Calculated properties

Crystal, Space group, measured, Method, Remark, Result
Mg₃RhCd₂, P4/mmm, -, r²SCAN, -, enthalpy of formation -0.3 eV/atom
AlInGaBAs₄, Pm, -, GGA-PBEsol, -, incompressibility 76 GPa
RbAuC₂, P4/mmm, -, GGA-PBEsol, -, lowest optical-branch frequency at the BZ center (negative for an imaginary mode) 28.61 cm^-1; one-third of the trace of the high-frequency dielectric tensor 4.075; static refractive index n(0) averaged over directions 2.019; birefringence Δn (ne − no) 0.928
Fe₂Ni₂In, R3̄m, -, r²SCAN, without LO-TO splitting, highest-frequency Γ mode without LO–TO splitting 242 cm^-1
TiCr₂CN₂, P3m1, -, PBEsol+DMFT, -, calculated band gap Eg 0.0 eV
CaTl2Cl4, C2/m, -, GGA-PBEsol, -, aggregate shear-wave velocity VS 1.311 km s⁻¹; ΘD (elastic) 140.6 K
Sc2Al3N5, Imm2, -, vdW-DF-cx, doubtful: it includes the strain energy of another functional's geometry, enthalpy of formation -1.8 eV/atom
Y₃InO₆, R3, -, MACE-MPA-0 (machine-learned potential), -, incompressibility 140 GPa
Nb2Co3Ni3, C222, -, PBEsol+SOC, -, net magnetic moment μ 0.2 μ_B/atom
LiAlS₂, P3m1, -, HSE12, -, calculated band gap Eg 4.1 eV
KLiSO₄, F4̄3m, KLiSO4 (P63): volume 14.12 Å³/atom (diffraction), PBEsol+D3(BJ), -, V/N 16 Å³/atom
Sn₂Be₂SSe₃, P3m1, -, evGW@r2SCAN, -, calculated band gap Eg 0.8 eV